First-principles data

We ran r2SCAN meta-GGA on AlB2-type zirconium boride (P6/mmm, no. 191) and found that its lattice constant c is 3.548 Å. In the lab, ZrB2 (P6/mmm) shows a = 3.167, c = 3.531 Å (AlB2-type hexagonal (C32), ceramic, X-ray diffraction).
When tetragonal BaTiO3 (P4mm) is calculated with r2SCAN meta-GGA, the lattice constant c is 4.114 Å. In the lab, it shows a = 4, c = 4.03 Å (tetragonal perovskite (E2_1)).